| Compound | Symmetry | System | Method | Remark | Result | measured |
|---|---|---|---|---|---|---|
| (10$\bar{1}$0)-oriented Zr$_{9}$Re$_{4}$P surface | P6$_{3}$/mmc | - | DFT (r2SCAN) | - | γ$_{surf}$ 1.81 J/m2 | - |
| Ga | C2/c | (110) surface | DFT (r2SCAN) | - | workfunction 4.11 eV | Ga (Cmce): work function = 4.2 eV |
| Zr$_{15}$VO$_{32}$ | P1 | - | HSE06, on the structure from r²SCAN | - | ion-clamped dielectric constant 4.60 | - |
| SrPtGe$_{2}$ | Immm | - | DFT (r2SCAN) | - | spin polarization P of the electric current (P < 0 for minority spin) 0.00 %; minimum directional plasma frequency 2.29 eV; highest Drude plasma frequency along any direction 4.45 eV; ρλ 24.4 10⁻¹⁶ Ω m²; ρλ along the best axis 15.6 10⁻¹⁶ Ω m²; ρ$_{0λ}$ along the worst transport axis 42.9 10⁻¹⁶ Ω m² | - |
| columbite CaNb$_{2}$O$_{6}$ | - | - | DD-r²SCANH with spin-orbit coupling | - | calculated band-gap energy 6.23 eV | - |
| ScAsTe | P4/nmm | (001) surface | DFT (r2SCAN) | - | γ$_{surf}$ 0.16 J/m2 | - |
| Bi$_{3}$ScO$_{6}$ | R$\bar{3}$ | - | hybrid DFT (HSE06) | - | calculated band-gap energy 3.38 eV | - |
| Rb$_{2}$Na$_{2}$TiO$_{4}$ | I$\bar{4}$2m | - | DFT (r2SCAN) | - | bulk modulus B 32 GPa | - |
| phenakite-type Li$_{2}$SeO$_{4}$ | - | - | DFT (r2SCAN) | - | theoretical density 2.99 g/cc; energy relative to competing phases -110 meV per atom; cohesive energy 4.00 eV per atom | - |
| BiInSe$_{3}$ | R3m | - | r²SCAN+rVV10 | - | aa component of the lattice thermal conductivity tensor at 300 K (BTE with r2SCAN force constants) 1.22 W/m-K; lattice thermal conductivity along the b axis at 300 K (BTE, r2SCAN) 1.22 W/m-K; phonon thermal conductivity along the c axis at 300 K from r2SCAN Boltzmann transport calculations 0.47 W/m-K; phonon mean free path at which the normalized cumulative κ$_{L}$ reaches 0.5 (BTE with r2SCAN, T = 300 K) 12.7 nm; average LTC at 300 K excluding isotope scattering, from r2SCAN Boltzmann transport calculations 0.98 W/m-K; τ$_{4ph}$⁻¹/τ$_{tot}$⁻¹ for heat-carrying modes (r2SCAN-BTE, T = 300 K) 11.3 % | - |
| Mg$_{2}$InN | P6$_{3}$/mmc | - | DFT (r2SCAN) | - | theoretical density 4.34 g/cc; energy relative to competing phases 52 meV per atom; cohesive energy 3.22 eV per atom; total density of states (TDOS) at E$_{F}$ 0.26 per eV per atom | - |
| Li2PdGe | F-43m | wavelength: 633, thickness: 10 | PBEsol, for the best-conducting or the mean polarisation | - | ħω_p of the lowest plasmon (most conductive polarisation or polarisation average) 2.77 eV | - |
| RaNb2O6 | C2221 | - | DFT (r2SCAN) | - | G 59 GPa; Young's modulus (Y) 148 GPa | - |
| SiTeS | P2$_{1}$/c | - | r²SCAN+rVV10 | without LO-TO splitting | ω$_{max}$(Γ) 568 cm⁻¹ | - |
| TaB | Cmcm | - | DFT (r2SCAN) | - | formation energy from the elements -0.89 eV per atom | - |
| CuGa2AsTe2 | I-4m2 | - | r²SCAN+rVV10 | - | aa component of the lattice thermal conductivity tensor at 300 K (BTE with r2SCAN force constants) 16.02 W/m-K; lattice thermal conductivity along the b axis at 300 K (BTE, r2SCAN) 16.02 W/m-K; phonon thermal conductivity along the c axis at 300 K from r2SCAN Boltzmann transport calculations 9.88 W/m-K; phonon mean free path at which the normalized cumulative κ$_{L}$ reaches 0.5 (BTE with r2SCAN, T = 300 K) 113.3 nm; average LTC at 300 K excluding isotope scattering, from r2SCAN Boltzmann transport calculations 14.38 W/m-K; τ$_{4ph}$⁻¹/τ$_{tot}$⁻¹ for heat-carrying modes (r2SCAN-BTE, T = 300 K) 13.9 % | - |
| Zr$_{2}$MoSi$_{2}$ | P4/mbm | - | DFT (r2SCAN) | - | calculated band-gap energy 0.00 eV | - |
| ordered CuAlSe$_{0.5}$S$_{1.5}$ | C2 | temperature: 900, bands: hse06, doping: 19 | Boltzmann transport with scattering in proportion to the density of states (r²SCAN's bands fitted to HSE06's, with spin-orbit coupling) | - | Seebeck coefficient α at 900 K for 10¹⁹ cm⁻³ electron doping with relaxation time τ ∝ 1/DOS -231 μV K⁻¹; thermopower at 900 K for 10¹⁹ cm⁻³ hole doping with a scattering rate proportional to the density of states 436 μV K⁻¹ | - |
| Ca$_{6}$ZrO$_{8}$ | Fm$\bar{3}$m | temperature: 300, grain: 20, mass of: O, mass: 79.0 | Boltzmann equation in r²SCAN, with O's mass set to 79 | - | coherence fraction κ$_{C}$/(κ$_{P}$ + κ$_{C}$) at 300 K from r2SCAN BTE calculations with one element's mass modified 7.46 %; Γ$_{4ph}$/Γ$_{total}$ of heat-carrying phonons at 300 K (r2SCAN, BTE, mass of one element changed) 6.2 %; Λ$_{50}$ at 300 K (phonon BTE, r2SCAN, mass of one element changed) 26.7 nm; lattice thermal conductivity along the a axis at 300 K from the Boltzmann transport equation in r2SCAN with the atomic mass of one element changed 5.04 W/m-K; b-direction κ$_{ph}$ at 300 K from the Peierls–Boltzmann equation at the r²SCAN level, with one element assigned a different atomic mass 5.04 W/m-K; κ$_{L}$ along c at 300 K (r2SCAN BTE, mass of one atomic species changed) 5.04 W/m-K | - |
| La$_{2}$Ni$_{2}$Si | Immm | - | r²SCAN+rVV10 | - | mean atomic volume 19.6 Å^3/atom | - |
| TaWS4 | P-6m2 | - | DFT (r2SCAN) | - | photon-energy span of the optically clear window above the lowest-lying plasmon mode 0.23 eV; spectral bandwidth of optical hyperbolicity 0.34 eV; CIELAB chroma C*$_{ab}$ 8; L* value 62; CIELAB a* 2; color coordinate b* -7 | - |
| rosenhahnite (Ca$_{3}$Si$_{3}$O$_{8}$(OH)$_{2}$) | - | - | DFT (r2SCAN) | - | theoretical density 2.90 g/cc; energy relative to competing phases 0 meV per atom; cohesive energy 5.87 eV per atom | density = 2.905 g/cm³ (rosenhahnite, single crystal, X-ray density from cell) |
| Nb$_{2}$V$_{2}$C$_{3}$ | C2/m | - | DFT (r2SCAN) | - | ω$_{p}$,mid/ω$_{p}$,max (principal values) 0.98; solar absorptance of a flat surface 44 %; light transmittance τ$_{v}$ of a layer of thickness 10 nm under daylight illumination 23 %; plasmonic quality factor −ε$_{1}$/ε$_{2}$ at 633 nm 0.00; reflectance R at λ = 633 nm 55 %; reflectance difference between polarizations at 633 nm 4 points | - |
| Zr$_{3}$O | R$\bar{3}$c | - | DFT (PBEsol) | - | mean atomic volume 17.4 Å^3/atom | volume = 17.83 Å³/atom (diffraction) |
| Cu$_{2}$MgIn$_{2}$S$_{5}$ | Cm | temperature: 600, bands: hse06, doping: 19 | Boltzmann transport at a constant relaxation time (r²SCAN's bands fitted to HSE06's, with spin-orbit coupling) | - | thermopower at n = 10¹⁹ cm⁻³ and T = 600 K within the constant scattering time approximation -187 μV K⁻¹; conductivity effective mass m*$_{c}$ for 10¹⁹ cm⁻³ n-type doping at 600 K 0.23 m₀; electron Fermi-surface complexity factor (carrier density 10¹⁹ cm⁻³, T = 600 K) 0.8; n-type PF_max (600 K, τ = 10 fs) 4.6 μW/(cm K²); maximum n-type power factor along the best axis at 600 K (τ = 10 fs) 5.0 μW/(cm K²); n-type PF_best/PF_worst at 600 K and the optimal doping for the best axis 1.2 | - |
| CdTiO$_{3}$ | Pnma | gap: HSE06, wavelength: 589, thickness: 500 | r²SCAN with independent particles and HSE06's gap, where absorption reaches 1 per μm | - | photon energy at α = 1 × 10⁴ cm⁻¹ 3.98 eV | - |
| KLi$_{2}$P | Pmmn | - | hybrid DFT (HSE06) | - | mean atomic volume 21.6 Å^3/atom | - |
| AgMg$_{2}$GaTe$_{4}$ | I$\bar{4}$2m | - | AMSET without the carriers' screening of phonons (r²SCAN's bands fitted to HSE06's, with spin-orbit coupling) | - | ratio of POP to total scattering rate for holes in the pristine crystal at T = 600 K 95 %; ratio of the maximum p-type power factor along the best axis to the worst-axis power factor at the same carrier concentration (AMSET, 600 K) 1.1; (S²σ)_max for hole doping along the highest-PF axis (AMSET, T = 600 K) 11.0 μW/(cm K²); AMSET electrical conductivity at 600 K for a hole concentration of 10¹⁹ cm⁻³ 22 S/cm; hole mobility at p = 10¹⁹ cm⁻³ and 600 K (AMSET) 14 cm2/V·s | - |
| La$_{4}$Ga$_{3}$Ge | Pmm2 | - | DFT (r2SCAN) | - | square root of the Fermi-surface average of v_F² 3.01 10⁵ m/s; plasma frequency along the a axis 3.16 eV; plasma frequency along the b axis 1.66 eV; unscreened plasma frequency along c 1.57 eV | - |
| Mg3Ag6Zn | P21/m | - | DFT (r2SCAN) | - | spectral bandwidth of optical hyperbolicity 0.00 eV; CIELAB chroma C*$_{ab}$ 7; L* value 87; CIELAB a* 7; color coordinate b* 1; minimum principal-axis plasma energy ħω_p,min 6.41 eV | - |
| Na$_{3}$WO$_{3}$F$_{3}$ | R3 | - | hybrid DFT (HSE06) | - | net spin moment 0.00 μB per atom | - |
| Fe$_{4}$CoAl$_{2}$ | R$\bar{3}$m | - | DFT (r2SCAN) | - | mean atomic volume 12.0 Å^3/atom | - |